Calculated properties

| Crystal | Symmetry | Case | Theory | Result | expt. |
|---|---|---|---|---|---|
| InAlP2 | Pmn21, no. 31 | - | r²SCAN+rVV10 | V/N 22.8 Å3/atom | - |
| LaYZnGaGeAsO2 | R3m | - | HSE06 | smallest vertical energy difference, up to 5 eV, between the electron band and the next band near the conduction band edge in HSE06 0.60 eV; limited electron m*_DOS (HSE06) 1.36 mₑ | - |
| InGaSiSe2 | P3m1, no. 156 | - | HSE06 | theoretical bandgap 1.36 eV | - |
| MgZrN2 | R-3m, no. 166 | - | r2SCAN | crystal density 5.20 g/cm^3; energy relative to competing phases 11 meV/atom; cohesive energy of the solid 5.84 eV per atom | - |
| LaThSbS | R3m, no. 160 | - | r2SCAN | formation energy per atom -1.74 eV per atom | - |
| Cs4Fe2Ga3Cr3O16 | P-4, no. 81 | - | r²SCAN+U | crystal density 3.86 g/cm^3; energy relative to competing phases 166 meV/atom | - |
| CdP2 | Cmc21 | temperature: 300 | r²SCAN+rVV10 | r2SCAN BTE lattice thermal conductivity along c at 300 K 4.73 W/m·K | CdP2 (P43212): thermal conductivity = 15 W/(m K) (single crystal, 300 K) |
| Cu5NiGa2S8 | I-4m2, no. 119 | wavelength: 555, thickness: 200 | r²SCAN, from the optical spectrum | Drude plasma frequency 2.10 eV | - |